HgSrO₂ [R3̄m]
functional: r2SCAN
mean atomic volume: 20.4 Å^3/atom
lab value: HgSrO2 (P3221): volume 20.14 Å³/atom (diffraction)

Bi₂BaO₄ [C2/m]
functional: MACE-MPA-0+D3(BJ) (machine-learned potential)
mean atomic volume: 19.6 Å^3/atom

Al₄OsNiB₄ [P4/m]
functional: r2SCAN
mean atomic volume: 10.1 Å^3/atom

(100) Co₂Rh surface [P4/nmm], 10.3 Å thin film
functional: LDA
net magnetization: 1.14 μB per atom

HgTe [F-43m], Mn substituting for Hg, 1 in 16
functional: LDA
remark: doubtful: it includes the strain energy of another functional's geometry
ΔE_sub: 0.51 eV

(100) CuScB surface [Cmcm], 5.1 Å thin film
functional: LDA
remark: doubtful: it includes the strain energy of another functional's geometry
surface energy σ: 2.51 J/m2

(112̄0) AlGa₂InO₆ surface [R3̄], 10.3 Å thin film
functional: HSE06
E_vac − E_VBM: 8.36 eV

KLiBr2 [Cmcm], (010) surface, 14.5 Å film
functional: PBEsol
surface energy σ: 0.23 J/m2

Al₄PdPt₃Sr₂ [P4̄m2], neutral missing aluminum atom (VAl) (site 1 of 3), supercell size: 30 atoms
functional: LDA
electronic density of states near the Fermi level (within about 0.4 eV): 0.469 states/eV per atom

(010) FeMnGe surface [Pmmn], 3.8 Å thin film
functional: mBEEF
remark: doubtful
electronic density of states near the Fermi level (within about 0.2 eV): 0.720 states/eV per atom
spin polarisation in the vicinity of the Fermi level: -37.77 %

SnGe₁₃ [P1], neutral tin self-interstitial (Snᵢ), supercell size: 28 atoms
functional: HSE06
remark: doubtful: a label or description may not fit the structure that was computed
electronic density of states near the Fermi level (within about 0.4 eV): 0.102 states/eV per atom

MgSnZn2O4 [Cm], (010) surface, 5.0 Å film
functional: HSE06
E_vac − E_CBM: 2.18 eV